Computed values

r2SCAN+rVV10 predicts that BaCa2Bi2 [P-3m1] has a volume per atom of 40 Å3/atom.
r2SCAN meta-GGA gives NaHf2AsS3 [P-1] a volume per atom of 24 Å3/atom.
r2SCAN meta-GGA predicts that Ti₄La₃O₁₂ [Amm2] has a volume per atom of 12 Å3/atom.
r2SCAN meta-GGA gives Ba₃Si₈ [R32] a volume per atom of 27 Å3/atom.
HSE06 hybrid DFT predicts that NaLiAl2Te4 [Pc] has a volume per atom of 32 Å3/atom.
r2SCAN meta-GGA predicts that Cr₃Ti₃BP₂ [P-62m] has a volume per atom of 12 Å3/atom.
r2SCAN meta-GGA gives CuNi₂H₄P₂O₁₀ [P2₁/c] a volume per atom of 9 Å3/atom.
r2SCAN meta-GGA predicts that Co₃Ta [P6₃/mmc] has a volume per atom of 12 Å3/atom. When Co3Ta (Pm-3m) is measured, the volume is 12.36 Å³/atom (diffraction).